formula  symmetry  case  theory  theoretical E_g^dir [eV]  experiment
boron monoarsenide  P-6m2, hexagonal  2D sheet, 2 layers  PBE  0.630  bulk BAs (F-43m): smallest direct gap 4.12 eV (298 K, ellipsometry)
aluminum oxide chloride  Pmmn, orthorhombic  2D sheet, 2 layers  HSE06@PBE  7.468  -
fluorite cadmium(II) fluoride  Fm-3m, cubic  -  HSE06@PBE  5.762  smallest direct gap 8.4 eV
half-Heusler YNiBi  F-43m, cubic  -  r2SCAN  0.887  -